Computed values

When V₂GaSi (space group P6₃/mmc, No. 194) is calculated with PET-OMAD-S (machine-learned potential), the bulk modulus is 129 GPa.

When N (space group P63/mmc) (at 1.5 GPa) is calculated with HSE06+D3, the lattice constant a is 3.406 Å, the lattice constant c is 7.038 Å, the density is 1.316 g/cm³, the mean distance to the nearest neighbour is 1.102 Å, the shortest distance from N to its first shell of neighbours is 1.102 Å and the longest distance from N to its first shell of neighbours is 1.102 Å. Experiment gives N2 (β, P63/mmc) at ambient pressure a = 4.03, c = 6.57 Å. Experiment gives N2 (β, hcp, P63/mmc) at ambient pressure a density of 0.982 g/cm³ (45 K, X-ray diffraction).

When NiWO4 (space group P2/c) (-2% biaxial strain in the (010) plane) is calculated with r2SCAN meta-GGA, the longest distance from O to its first shell of neighbours is 2.118 Å and the strain normal to the (010) plane is 1.949 %.

When MgZn₃STe₃ (space group Amm2, No. 38) (-2% uniaxial strain parallel to [100]) is calculated with HSE06 hybrid DFT, the lattice constant a is 4.188 Å, the lattice constant b is 8.561 Å, the lattice constant c is 12.24 Å, the density is 4.809 g/cm³, the mean distance to the nearest neighbour is 2.552 Å and the shortest distance from Zn to its first shell of neighbours is 2.432 Å.

We ran r2SCAN meta-GGA on Ti₃V₂N₄ (space group C2/m, No. 12) (external pressure of 16 GPa) and found that its calculated band gap is 0.00 eV.

When Mg₂Cd₂HgTe₅ (space group Cm, No. 8) ((001) biaxial strain, ε = -1%) is calculated with r2SCAN meta-GGA, the mean electron effective mass is 0.13 m_e.

When Rb₂ZnPo₂ (space group Ibam, No. 72) is calculated with PET-MAD-S 1.6 (machine-learned potential), the volume is 41.0 Å³/atom.

We ran GGA-PBEsol on Be8CoIrAl2 (space group P-4m2) (at 6 GPa) and found that its onset of strong absorption (10 per μm) is 1.080 eV, its reflectance at 589 nm is 49.04 %, its refractive index at 589 nm is 4.770, its extinction coefficient at 589 nm is 2.038, its refractive index at 193 nm is 2.063 and its extinction coefficient at 193 nm is 2.636.

We ran OFR2 on CoNiAs (space group P6̄2m, No. 189) and found that its density of states within about 0.2 eV of the Fermi level is 0.701 states/eV per atom.

When Sc3Hf2TaPt6 (space group Cmmm) is calculated with r²SCAN+rVV10, the volume is 17.6 Å³/atom.

We ran r2SCAN meta-GGA on NiZrO₃ (space group R3̄, No. 148) and found that its net magnetic moment is 0.00 μB/atom.

We ran HSE06+D3 on C₁₃H₁₂Cl₂N₂OZn (space group P1̄, No. 2) and found that its calculated band gap is 3.05 eV.

When MnN (space group I4/mmm) (-1% biaxial strain in the (001) plane) is calculated with HSE06 hybrid DFT, the net magnetic moment is 0.00 μB/atom.

When Sr₅CaCd₄ (space group P4/mmm, No. 123) is calculated with r2SCAN meta-GGA, the density of states within about 0.2 eV of the Fermi level is 0.798 states/eV per atom.

We ran r2SCAN meta-GGA on strontium pyrotantalate (space group Cmc2₁, No. 36) (-1.5% uniaxial strain parallel to [010]) and found that its lattice constant a is 3.975 Å, its lattice constant b is 26.95 Å, its lattice constant c is 5.720 Å, its density is 7.038 g/cm³, its mean distance to the nearest neighbour is 2.035 Å and its shortest distance from O to its first shell of neighbours is 1.850 Å. In experiments on Sr2Ta2O7 (Cmc21), a = 3.94, b = 27.15, c = 5.692 Å (diffraction, on the paper's own axes).

We ran HSE06 hybrid DFT on Fe₄MnRuPt₄Ni₂ (space group P4mm, No. 99) and found that its calculated band gap is 0.00 eV.